Calculated properties

Formula  Symmetry  System  Method  Remark  Result  expt.
AlIn<sub>3</sub>N<sub>2</sub>PAs  P1  -1% strain applied along the [001] axis  HSE06  -  lowest zone-centre optic mode frequency (negative when imaginary) 83.25 cm⁻¹  -
Y3CuZn2Al3  P-62m  -  PBEsol  without LO-TO splitting  ω<sub>max</sub>(Γ) 292 cm⁻¹  -
V6CuPd  Pm-3  -  PBEsol  -  enthalpy of formation -0.1 eV per atom  -
beta-indium monoselenide  -  uniaxial [11-20] strain of +1%, laterally clamped  RS-DDH  -  theoretical smallest valence-to-conduction band gap at the same k-point 1.193 eV  unstrained InSe (P63/mmc): band gap 1.34 eV (single crystal, 17 K, optical absorption edge)
Rb<sub>2</sub>KI<sub>3</sub>  P-3m1  -  PET-MAD-S 1.6 (machine-learned potential)  -  volume per atom 48 A^3/atom  -
BaSrPt2O6  Amm2  on the lattice of BaCaPt2O6  HSE06  -  theoretical bandgap 2.5 eV  -
Li3Ga  Fm-3m  -  HSE06  without LO-TO splitting  ω<sub>max</sub>(Γ) 383 cm⁻¹  -
Pd2AgSn  Fm-3m  -  MACE-MPA-0 (machine-learned potential)  -  isotropic shear modulus μ (Hill approximation) 19.16 GPa; aggregate Young's modulus Y (VRH) 54.27 GPa; elastic stiffness coefficient c<sub>11</sub> 113.6 GPa; elastic stiffness coefficient c<sub>12</sub> 105.8 GPa; elastic stiffness coefficient c<sub>44</sub> 46.76 GPa; ν (Hill average) 0.417  -
CaPb<sub>2</sub>Br<sub>5</sub>Cl  Cm  -  r2SCAN  -  enthalpy of formation -1.6 eV per atom  -
YZrN2  R-3m  -  r2SCAN  -  enthalpy of formation -2.0 eV per atom  -
Ti<sub>2</sub>Zr<sub>2</sub>BiSb  Cmcm  -  PBEsol  -  average DOS within approximately ±0.4 eV of the Fermi level 0.973 states/eV per atom; highest zone-center phonon frequency of the computed cell 258.0 cm⁻¹  -
GaB<sub>2</sub>As<sub>2</sub>Sb  Imm2  -  PET-OMAD-S (machine-learned potential)  -  compression modulus 95 GPa  -
zinc-blende aluminum arsenide  -  biaxial ε<sub>∥</sub> = +0.5%, (111) plane  PBEsol on HSE06 bands + SOC  -  one-third of the trace of the electron mobility tensor at 300 K 465.6 cm2/V·s; average electron mobility in the strained plane at 300 K 476.5 cm2/V·s; μ<sub>n</sub> (300 K, normal to strain plane) 443.8 cm2/V·s; orientation-averaged mobility of holes at 300 K 238.8 cm2/V·s; mean mobility of holes parallel to the strained plane at 300 K 151.2 cm2/V·s; hole mobility perpendicular to the strained plane at 300 K 413.9 cm2/V·s  unstrained AlAs (F-43m): hole mobility 105 cm²/(V s) (300 K, Hall mobility, relatively pure samples); unstrained AlAs (cubic, F-43m): electron mobility 180 cm²/(V s) (300 K)
B2 NiAl  Pm-3m  -  vdW-DF3-opt2  -  volume per atom 12 A^3/atom  volume 11.96 Å³/atom (diffraction)
CaTaNbO<sub>6</sub>  Cm  -  rMGGAC  doubtful  hole conductivity effective mass (directional harmonic mean) 1.467 m₀  -
Ti<sub>3</sub>AlN<sub>2</sub>  P6<sub>3</sub>/mmc  -  r2SCAN  -  volume per atom 12 A^3/atom  -
HfSi5C6  R3  +3% biaxial strain in the (0001) plane  GW (G0W0 from PBE)  -  theoretical bandgap 1.9 eV  -
Sc<sub>4</sub>InN<sub>5</sub>  I4/m  -  r2SCAN  -  hole conductivity effective mass (directional harmonic mean) 0.457 m₀  -
BaZnGe  P6<sub>3</sub>/mmc  biaxial ε<sub>∥</sub> = +1.6%, (0001) plane  HSE06  without LO-TO splitting  ω<sub>max</sub>(Γ) 178 cm⁻¹  -
half-Heusler ZrPtSn  -  -1.5% strain applied along the [001] axis  WC  -  theoretical smallest valence-to-conduction band gap at the same k-point 1.527 eV  -
NaRhCl<sub>6</sub>  R-3  -  PBEsol  -  lowest zone-centre optic mode frequency (negative when imaginary) 78.24 cm⁻¹  -
Ga3AlSbAs3  Pm  -  PBEsol  -  theoretical smallest valence-to-conduction band gap at the same k-point 0.149 eV  -
Ga<sub>5</sub>AlP<sub>6</sub>  Pmm2  -  r2SCAN  -  volume per atom 20 A^3/atom  -
In<sub>4</sub>PAs<sub>3</sub>  I-42m  -  PBEsol  -  volume per atom 28 A^3/atom  -